According to DFT-PBE, ordered Hf0.4Zr0.6O2 (#166) (4 GPa) has a volume change of -1.584 %. Measurements on ZnO (P63mc) find a band gap of 3.2 eV (bulk). At the HSE06@PBE level, body-centered tetragonal ZnO shows a theoretical band gap of 2.50 eV. At the DFT-PBE level, Ir3NiSi4 (R3) shows an electronic DOS in a window of about ±0.2 eV centered on the Fermi energy of 0.300 states/eV per atom. According to DFT-PBEsol, Al4PtCoRh2 (#123) has an electronic DOS in a window of about ±0.2 eV centered on the Fermi energy of 0.500 states/eV per atom, a spin polarisation near the Fermi level of 7.35 % and a largest local spin magnetic moment μ_spin of 0.436 μB. As measured, unstrained TiMnO3 (I, R-3) has an ordered moment of 4.55 μB (for Mn, neutron diffraction). According to SCAN, pyrophanite (TiMnO3) (#148) (+1% axial strain in the [0001] direction) has a directional harmonic mean hole mass ⟨1/m_h*⟩⁻¹ of 2.504 m0 and a largest local spin magnetic moment μ_spin of 4.410 μB. Measurements on IrSi (Pnma) find a formation enthalpy of -128.8 kJ/mol (powder, high-temperature direct synthesis calorimetry). At the DFT-PBEsol level, MnP-type IrSi (#62) shows an E_form of -0.73 eV/atom. At the MACE-MPA-0 (machine-learned potential) level, ordered PtNiGe0.5Si1.5 (#6) (remark: without LO-TO splitting) shows a maximum zone-center phonon frequency (no LO-TO splitting) of 370 cm⁻¹. In experiments on C (Fd-3m), the shear modulus is 532.6 GPa (diamond, single crystal, GHz-ultrasonic interferometry), the Young's modulus is 1000 GPa (diamond, type IIa), the C11 is 1076 GPa (diamond, single crystal, 298 K, adiabatic), the C12 is 124 GPa (diamond, single crystal, 298 K, adiabatic), the C44 is 577.6 GPa (295 K, resonant ultrasound spectroscopy) and the Poisson's ratio is 0.07 (diamond, indenter). According to SevenNet-0 (machine-learned potential), C (#227) has a G_H of 274.3 GPa, a Young's modulus (Voigt–Reuss–Hill average) of 667.3 GPa, an elastic constant C11 of 642.4 GPa, an elastic constant C12 of 266.5 GPa, an elastic constant C44 of 353.5 GPa and a polycrystalline Poisson's ratio ν (Hill average) of 0.216. At the MACE-MPA-0+D3(BJ) (machine-learned potential) level, La2ZnO4 (#139) ([110]–[001] shear strain: +3.38%) shows a strain energy E_s of 2.506 meV per atom and a stress in shear of 1.804 GPa. According to PBE+D3(BJ), In2Ca (#194) (ε_biax = +0.5% in the (10-10) plane) has an electronic DOS in a window of about ±0.2 eV centered on the Fermi energy of 0.168 states/eV per atom. According to DFT-PBE, Hg5CdTe6 (#5) (ε_biax = +2% in the (001) plane) has a conduction-band effective mass of 0.38 m0. At the DFT-PBE level, NbTiSi4 (#38) (ε_biax = -4.5% in the (001) plane) shows a longest Si–neighbour distance in the first coordination sphere of 2.847 Å and a strain perpendicular to the (001) plane of 4.461 %. At the DFT-PBEsol level, tetragonal SrTiO3 (I4/mcm) (+2% uniaxial strain along [001]) shows a mean transverse normal strain of -0.562 %. According to DFT-PBE, ordered Ba0.5Sr0.5TiO3 (#225) (ε_biax = +0.5% in the (110) plane) has a ρ of 5.411 g/cm3, a mean NN distance of 2.162 Å, a minimum first-shell distance around Sr of 2.813 Å, a longest Sr–neighbour distance in the first coordination sphere of 2.835 Å and a strain perpendicular to the (110) plane of -0.288 %. According to DFT-PBE, NiPtCu2 (#65) has an E_form of -0.03 eV/atom. At the optB88-vdW level, rocksalt KI shows a directional harmonic mean hole mass ⟨1/m_h*⟩⁻¹ of 0.956 m0. According to PET-MAD-S 1.6 (machine-learned potential), Zn2AgMg (#225) (4 GPa) has a lowest optical-branch frequency at the BZ center (negative for an imaginary mode) of 131.4 cm⁻¹. Measurements on Pt (Fm-3m) find a volume of 15.09 Å³/atom (diffraction). At the PET-OMAD-S (machine-learned potential) level, fcc Pt shows a cell volume per atom of 15.0 Å^3/atom. According to optB86b-vdW, Al2FeRu (#123) (6 GPa) (remark: doubtful) has a net magnetic moment μ of 0.19 μB per atom. At the DFT-PBE level, Ge3Si3N8 (P-6) (+1.2% biaxial strain in the (0001) plane) shows a strain energy E_s of 4.492 meV per atom and an average in-plane normal stress (+ tensile, − compressive) of 5.309 GPa. According to DFT-PBEsol, GaInAl2N4 (P4/mmm) has a cell volume per atom of 9.9 Å^3/atom. At the PET-OMat-S (machine-learned potential) level, Cd2Li (#191) shows a lowest optical-branch frequency at the BZ center (negative for an imaginary mode) of -25.67 cm⁻¹. According to DFT-PBE, BiGaCu6 (#25) has an E_form of 0.06 eV/atom. At the DFT-r2SCAN level, TaW2N3 (P-62c) (-1.2% biaxial strain in the (0001) plane) shows an electronic DOS in a window of about ±0.4 eV centered on the Fermi energy of 0.434 states/eV per atom.